How well do first-principles methods describe NdCuSi (P63/mmc)?

Lattice constant a. Experiment gives 4.21 Å (polycrystal, 295 K, powder X-ray diffraction) and 4.21 Å (diffraction). Calculations give 4.128 Å with PBEsol.

Volume. Measurements give 20.01 Å³/atom (diffraction). Calculations give 20.42 Å³/atom with PBE, 19.55 Å³/atom with PBEsol+U, 20.21 Å³/atom with HISS, 20.29 Å³/atom with r²SCAN, 19.5 Å³/atom with PBEsol, 20.23 Å³/atom with HSE06, 18.76 Å³/atom with PBEsol+U+D3(BJ) and 20.36 Å³/atom with MACE-MPA-0 (machine-learned potential).

Lattice constant c. In the lab it is 7.822 Å (diffraction) and 7.829 Å (polycrystal, 295 K, powder X-ray diffraction). Calculations give 7.923 Å with PBEsol.